Simulation summary

Compound, Space group, Case, Theory, Remark, Highest Γ-point phonon frequency [cm-1], experimental value
cubic AuZn2Ge, F-43m, -, PBEsol, without LO-TO splitting, 115, -
hexagonal diamond Si, P63/mmc, at 8 GPa, PBEsol, without LO-TO splitting, 542, "Si (4-layer polytype, P63/mmc) at ambient pressure: highest zone-centre phonon 516 cm⁻¹ (powder, Raman at room temperature)"
trigonal ZnHgMgTe3, P3m1, -, PET-OMAD-S (machine-learned potential), without LO-TO splitting, 260, -
cubic AgLa, Pm-3m, fixed ScAg cell, PET-MAD-S 1.6 (machine-learned potential), without LO-TO splitting, 169, -
B2 AgSc, -, uniaxial strain ε = +1% along [001], PET-OMAD-S (machine-learned potential), without LO-TO splitting, 171, -
tetragonal Al5RhTa2, P4/mmm, -, r2SCAN, without LO-TO splitting, 350, -
tetragonal NbTaMoC3, I4mm, -, PBEsol, without LO-TO splitting, 674, -
tetragonal VWGeSi3, P4mm, -, PBEsol, without LO-TO splitting, 400, -
HgZnS2, P3m1, -, PBEsol, without LO-TO splitting, 327, -
Li3Al2, R-3m, -, PBEsol, without LO-TO splitting, 397, -
L12 Ir3Nb, -, -, PBEsol, without LO-TO splitting, 172, -
cubic YP, Fm-3m, -, PBEsol, without LO-TO splitting, 256, -
pyrite-type NiP2, -, -, PBEsol, without LO-TO splitting, 475, -
trigonal ZnBeS2, P3m1, -, PBEsol, without LO-TO splitting, 567, -
FeSi-type RuSi, P213, -, PBEsol, without LO-TO splitting, 447, -
1T-PdTe2, -, "+1.6% biaxial strain parallel to (0001), zero out-of-plane strain", PBEsol, without LO-TO splitting, 176, -
tetragonal Al5Ni, P4/mmm, -, PBEsol, without LO-TO splitting, 315, -
zinc-blende BeS, F-43m, -, PBEsol, without LO-TO splitting, 575, -
tetragonal Ru2AlTa, P4/mmm, -, MACE-MPA-0 (machine-learned potential), without LO-TO splitting, 352, -
nickeline (NiAs), -, -, PET-OMAD-S (machine-learned potential), without LO-TO splitting, 295, -
rock-salt AgCl, -, at 2 GPa, LDA, without LO-TO splitting, 144, "AgCl (Fm-3m) at ambient pressure: highest zone-centre phonon 105 cm⁻¹ (290 K, far-infrared reflection)"
trigonal NbSiC2, P3m1, -, PET-OMat-S (machine-learned potential), without LO-TO splitting, 705, -
tetragonal GaCuTi2, P4/mmm, -, PET-OMAD-S (machine-learned potential), without LO-TO splitting, 250, -
tetragonal TiZr2TaN4, P4/mmm, -, PBEsol, without LO-TO splitting, 572, -
cubic YSe, Fm-3m, fixed YS cell, r2SCAN, without LO-TO splitting, 258, -
AuCu3-type Pd3La, -, under biaxial strain of -3.6% in the (001) plane, AM05, without LO-TO splitting, 181, -
tetragonal Al3GaSb2As2, P-4m2, -, PET-OMat-S (machine-learned potential), without LO-TO splitting, 350, -
W3Ni, Pm-3m, -, MACE-MPA-0 (machine-learned potential), without LO-TO splitting, 155, -
delta′-LiAl3, Pm-3m, -, PET-OMAD-S (machine-learned potential), without LO-TO splitting, 365, -
cubic Cu2LiSi, Fm-3m, -, PBEsol, without LO-TO splitting, 447, -
spinel Al2ZnSe4, -, -, PBEsol, without LO-TO splitting, 384, -
rhombohedral ordered In0.5Ga0.5N, R3m, -, PET-OMAD-S (machine-learned potential), without LO-TO splitting, 642, -